{"formula": "FrNa2I2Br", "sg": "Cm", "xc": "PET-MAD-S 1.6 (machine-learned potential)", "volume [Å³/atom]": 38.6}
{"formula": "distrontium diphosphate", "sg": "No. 12", "xc": "PBEsol", "static dielectric constant": 8.2, "expt.": "Sr2P2O7 (α, Pnma): static permittivity 7.1 (ceramic, microwave frequency)"}
{"formula": "Ag2CuIn", "sg": "F-43m", "xc": "HSE06", "density of states within about 0.2 eV of the Fermi level [states/eV per atom]": 0.224, "mean Fermi velocity [10⁵ m/s]": 15.65}
{"formula": "wurtzite CdSe", "sg": "P63mc", "case": "-1% uniaxial strain along [1-100]", "xc": "MACE-MPA-0+D3(BJ) (machine-learned potential)", "volume [Å³/atom]": 28.9, "expt.": "unstrained CdSe (P63mc): volume 28.05 Å³/atom (diffraction)"}
{"formula": "Zr₃TiBi₂Sb₂", "sg": "No. 156", "xc": "PBEsol", "elastic constant C33 [GPa]": 137.1, "elastic constant C44 [GPa]": 92.57, "Poisson's ratio (Hill average)": 0.297, "longitudinal speed of sound in a polycrystal [km/s]": 4.282, "transverse speed of sound in a polycrystal [km/s]": 2.300, "elastic Debye temperature [K]": 264.6}
{"formula": "Na₄Ag₂PSb", "sg": "No. 38", "xc": "HSE06", "calculated smallest direct gap [eV]": 1.191}
{"formula": "dicobalt boride", "sg": "No. 140", "xc": "HSE06", "volume [Å³/atom]": 8.7, "expt.": "volume 8.85 Å³/atom (diffraction)"}
{"formula": "CdPbSeTe", "sg": "No. 156", "xc": "SCAN+rVV10", "hole mass (harmonic mean over directions) [m_e]": 0.578}